| formula | symmetry | case | theory | atomic volume [Å³ per atom] | measured |
|---|---|---|---|---|---|
| tetragonal Re2SiP2 | P-4c2 | spin-paired calculation | r2SCAN | 14.1 | - |
| Cs5Cd2Tl11 | Amm2 | - | r2SCAN | 39.1 | - |
| orthorhombic Cu2ZnAl2Se5 | C222 | - | r2SCAN | 21.8 | - |
| rhombohedral CoRh2GeO6 | R3 | - | r²SCAN+U | 10.2 | - |
| V11Ga2Al3 | Cmm2 | - | PBE | 13.9 | - |
| tetragonal CsTi2Te3 | P4/mmm | - | r2SCAN | 35.3 | - |
| tetragonal lithium aluminium oxide | I-42d | - | r2SCAN | 10.1 | LiAlO2 (P41212): volume = 10.43 Å³/atom (345 K, diffraction) |
| WMo2Re5 | Cmmm | - | PBE | 15.4 | - |